Calculated properties

When unstrained C2CaK2O6 (R-3m) is measured, the highest zone-centre phonon is 1401 cm⁻¹ (Raman spectroscopy). At the PBE level, bütschliite C2CaK2O6 (-0.5% (0001) biaxial strain) (remark: without LO-TO splitting) shows a highest Γ-point phonon frequency of 1389 1/cm.

As measured, unstrained C (diamond, Fd-3m) has a highest zone-centre phonon of 1332 cm⁻¹ (single crystal, T2g, Raman). According to LDA, C in R-3m (-1.6% (0001) biaxial strain) (remark: without LO-TO splitting) has a highest Γ-point phonon frequency of 1709 1/cm.

According to PBEsol, Fe3Ge in Pm-3m (remark: without LO-TO splitting) has a highest Γ-point phonon frequency of 290 1/cm.

According to PBEsol, ordered Ga0.5Al0.5Sb in R3m (remark: without LO-TO splitting) has a highest Γ-point phonon frequency of 317 1/cm.

At the LDA level, HfMoSi2 in Pmm2 (remark: without LO-TO splitting) shows a highest Γ-point phonon frequency of 400 1/cm.

Experimentally, Si0.5Ge0.5 (diamond-type random alloy, Fd-3m) has a highest zone-centre phonon of 490 cm⁻¹ (film, 300 K, Raman scattering). At the GFN1-xTB (tight binding) level, zinc blende Si0.5Ge0.5 (-0.5% (001) biaxial strain) (remark: without LO-TO splitting) shows a highest Γ-point phonon frequency of 336 1/cm.

According to MACE-MPA-0 (machine-learned potential), AlO6ScY2 in P-6m2 (+0.5% (0001) biaxial strain) (remark: without LO-TO splitting) has a highest Γ-point phonon frequency of 820 1/cm.

According to PET-OMat-S (machine-learned potential), Ga2Pt3Zn3 in Pm (remark: without LO-TO splitting) has a highest Γ-point phonon frequency of 211 1/cm.

According to EAM (force field), TiW in Cmmm (remark: without LO-TO splitting) has a highest Γ-point phonon frequency of 285 1/cm.

According to PET-OMat-S+D3(BJ) (machine-learned potential), Ga2AlBAs4 in Pm (remark: without LO-TO splitting) has a highest Γ-point phonon frequency of 587 1/cm.

At the PBE+D3(BJ) level, ordered AlTe0.5Se0.5 in R3m (remark: without LO-TO splitting) shows a highest Γ-point phonon frequency of 446 1/cm.

According to SevenNet-l3i5 (machine-learned potential), Ba2ZrSnO6 in P4/mmm (remark: without LO-TO splitting) has a highest Γ-point phonon frequency of 672 1/cm.

At the PET-OMat-S (machine-learned potential) level, a two-dimensional (2D) nanosheet of GeSSe (+3% in-plane biaxial strain) (remark: without LO-TO splitting) shows a highest Γ-point phonon frequency of 336 1/cm.

At the PBE level, Mg7ZnO8 in P2/m (+3% biaxial strain in the (010) plane) (remark: without LO-TO splitting) shows a highest Γ-point phonon frequency of 613 1/cm.

At the GFN1-xTB (tight binding) level, Ga3AlAs4 in P3m1 (+1.2% uniaxial strain along [0001]) (remark: without LO-TO splitting) shows a highest Γ-point phonon frequency of 320 1/cm.

According to MACE-MPA-0 (machine-learned potential), Sr2TiNbO6 in I4/m (remark: without LO-TO splitting) has a highest Γ-point phonon frequency of 704 1/cm.

Experiment gives unstrained CSi (3-layer polytype, F-43m) a highest zone-centre phonon of 795 cm⁻¹ (Raman). According to PBEsol, wurtzite CSi (+2.4% (10-10) biaxial strain) (remark: without LO-TO splitting) has a highest Γ-point phonon frequency of 781 1/cm.

At the PBEsol level, a sheet of GeBi2Te4 (remark: without LO-TO splitting) shows a highest Γ-point phonon frequency of 156 1/cm.

According to PET-OMat-S (machine-learned potential), a sheet of InGaS2 (on the lattice of InGaSe2) (remark: without LO-TO splitting) has a highest Γ-point phonon frequency of 273 1/cm.

At the revPBE level, ordered Sn0.25Si0.75 in P-4m2 (+2.25% strain along the [110] axis, no transverse cell relaxation) (remark: without LO-TO splitting) shows a highest Γ-point phonon frequency of 425 1/cm.

According to PBEsol, CoF4Zn in Cmmm (remark: without LO-TO splitting) has a highest Γ-point phonon frequency of 505 1/cm.

At the MACE-MPA-0 (machine-learned potential) level, InNaO in P4222 (remark: without LO-TO splitting) shows a highest Γ-point phonon frequency of 405 1/cm.

At the LDA level, Co2IrNb in P4/mmm (remark: without LO-TO splitting) shows a highest Γ-point phonon frequency of 245 1/cm.

According to SevenNet-l3i5 (machine-learned potential), Al5As5GaP in P3m1 (remark: without LO-TO splitting) has a highest Γ-point phonon frequency of 317 1/cm.

At the PBEsol level, InSc2AlN4 in P-4m2 (+0.75% biaxial strain in the (001) plane) (remark: without LO-TO splitting) shows a highest Γ-point phonon frequency of 660 1/cm.

In the lab, GaSe0.5S0.5 (alloy, layered hexagonal, P63/mmc) shows a highest zone-centre phonon of 340 cm⁻¹ (Raman spectroscopy). According to SevenNet-l3i5+D3(BJ) (machine-learned potential), Ga2SeS in R3m (remark: without LO-TO splitting) has a highest Γ-point phonon frequency of 308 1/cm.

At the r²SCAN level, Cd3HgSe5Zn in Cm (remark: without LO-TO splitting) shows a highest Γ-point phonon frequency of 207 1/cm.

In the lab, Ga (Cmce) shows a highest zone-centre phonon of 246 cm⁻¹ (Raman scattering). According to PBEsol, Ga-I (remark: without LO-TO splitting) has a highest Γ-point phonon frequency of 240 1/cm.

At the PBEsol level, B2 PdAl in Pm-3m (at 5 GPa) (remark: without LO-TO splitting) shows a highest Γ-point phonon frequency of 256 1/cm.

According to MACE-MPA-0 (machine-learned potential), AgGaOS in P3m1 (remark: without LO-TO splitting) has a highest Γ-point phonon frequency of 387 1/cm.

At the PBE level, AsF6Rb in R-3 (remark: without LO-TO splitting) shows a highest Γ-point phonon frequency of 646 1/cm.

At the LDA level, BrFLi in I4/mmm (remark: without LO-TO splitting) shows a highest Γ-point phonon frequency of 492 1/cm.